* Al₈NiTa₂Ti (space group Fmmm), Fmmm atomic arrangement with 80% mixed pairs: PBEsol+DMFT largest local d moment surviving at long times in the paramagnet 0.153 Bohr magnetons, highest instantaneous on-site magnetic moment of the d electrons 1.639 Bohr magnetons, m*/m_band 1.088
* C₅H₄F₂OS₂ (space group C2/c), (100) biaxial strain, ε = +0.5%: HSE06+D3 computed band-gap energy 4.53 eV
* Cu₇Ni₂ (space group Immm): AM05 near-Fermi-level density of states (DOS, window half-width ≈ 0.2 eV) 0.669 states/eV per atom
* CuGaS₂ (copper thiogallate) (space group R3m): r2SCAN ρ 4.361 g cm⁻³, mean nearest-neighbour distance 2.243 angstrom; vs expt.: CuGaS2 (gallite, I-42d): density 4.35 g/cm³ (calculated from X-ray cell)
* Sn₂CsBr₅ (space group I4/mcm), +1.5% [110] uniaxial strain: PBEsol computed direct band gap 2.527 eV; vs expt.: unstrained Sn2CsBr5 (I4/mcm): band gap 3.3 eV (powder, diffuse reflectance)
* Cu₈Au (space group I4/mmm): r2SCAN+SOC near-Fermi-level density of states (DOS, window half-width ≈ 0.2 eV) 0.282 states/eV per atom
* LuBiO4 (space group P21/c), +1% uniaxial strain along [001], other dimensions held: PBE0 computed band-gap energy 3.09 eV
* chalcopyrite CuGaTe2 (space group I-42d), +1% uniaxial strain along [110], other dimensions held: HSE06 computed direct band gap 1.276 eV, hole conductivity effective mass (directional harmonic mean) 0.216 mₑ, E(ε) − E(0) 0.778 meV/atom, uniaxial tensile stress (negative in compression) 0.898 GPa; vs expt.: CuGaTe2 (I-42d): hole mass 0.65 m_e (powder, doped, 300 K, density-of-states mass from measured Seebeck and Hall data); unstrained CuGaTe2 (chalcopyrite, I-42d): band gap 1.23 eV
* BaNiPdP4 (space group I-4m2): PBEsol atomic volume 18.3 Å³ per atom
* Ni₆CoSb (space group P4/mmm): PET-OMat-S (machine-learned potential) enthalpy of formation -0.03 eV atom⁻¹
* In₂PdCe (space group Cmcm): SevenNet-l3i5 (machine-learned potential) atomic volume 23.4 Å³ per atom
* C₁₁H₇N (space group P2₁), +2.25% biaxial (001) strain at constant perpendicular cell length: rVV10 computed direct band gap 2.611 eV